DFT results

optB88-vdW predicts that antifluorite Mg2Sn (Fm-3m) has a calculated band gap of 0.00 eV. Experimentally, Mg2Sn (Fm-3m) has a band gap of 0.21 eV (antifluorite, 298 K).
HSE06 gives cubic hafnium(IV) nitride (I-43d) a calculated band gap of 1.95 eV. As measured, it has a band gap of 1.8 eV (at an unstated temperature, by x-ray absorption and emission).
r2SCAN-L gives gamma-copper(I) iodide (F-43m) a calculated band gap of 1.43 eV. When it is measured, the band gap is 3.12 eV (γ, cubic, direct, at low temperature).
BLYP predicts that CrC6O6 (Pnma) (remark: it relaxed far from the starting structure) has a calculated band gap of 3.76 eV.